First-principles data

Q: What does r2SCAN give for HgCdAl<sub>4</sub>O<sub>8</sub> in F-43m, #216?
A: The mean atomic volume is 11 Å³ per atom.

Task: estimate the r2SCAN+rVV10 result for Sc<sub>2</sub>Sb<sub>3</sub>Te<sub>3</sub>Br<sub>9</sub> in P31m, #157.
Answer: magnetization M 0.0 μB per atom

Q: What does r2SCAN+rVV10 give for Rb<sub>2</sub>LiDyBr<sub>6</sub> in Fm-3m, #225?
A: The D<sub>calc</sub> is 4.25 g/cm3 and the decomposition energy ΔE<sub>d</sub> (compound minus competing phases) is 9 meV atom⁻¹.

Task: estimate the PBE result for SrAs<sub>3</sub> (strontium triarsenide) in C2/m, #12.
Answer: mean atomic volume 26 Å³ per atom

Task: estimate the r2SCAN+rVV10 result for Li2HgSc2Te5 in R3m.
Answer: lowest optical phonon frequency ω<sub>opt</sub>(Γ) 22 cm⁻¹ and maximum zone-center phonon frequency with LO-TO splitting 329 cm⁻¹

Q: What does PBEsol+DMFT at 600 K with U = 8.2 eV give for RbCo<sub>4</sub>O<sub>8</sub> in I4/m, #87 (u: 8.2, double counting: following, kelvin: 600)?
A: The magnetic-ion character at the poorer band edge in DMFT, set to 0 if gapless or if a wide band determines the gap is 0.0 %.

Task: estimate the r2SCAN+rVV10 result for AgPbSF in Cmme, #67.
Answer: theoretical energy band gap 1.3 eV

Task: estimate the r2SCAN+U result for Lu2CoGaO6 in P21/c.
Answer: E<sub>form</sub> -2.8 eV atom⁻¹

Q: What does HSE06 give for SrF<sub>4</sub> in P4/nmm, #129?
A: The theoretical energy band gap is 4.6 eV.

Q: What does r2SCAN+rVV10 give for Na3Mn3BiP2 in P4/nmm?
A: The mean atomic volume is 21 Å³ per atom.

Task: estimate the r2SCANh result for chalcopyrite MgSiAs2 in I-42d.
Answer: theoretical minimum direct band gap 1.96 eV, D<sub>calc</sub> 3.61 g/cm3 and decomposition energy ΔE<sub>d</sub> (compound minus competing phases) -23 meV atom⁻¹
As measured, it has an optical gap of 1.83 eV (at an unstated temperature).

Task: estimate the r2SCAN result for GdNiIrSi2 in I-4m2.
Answer: mean atomic volume 16 Å³ per atom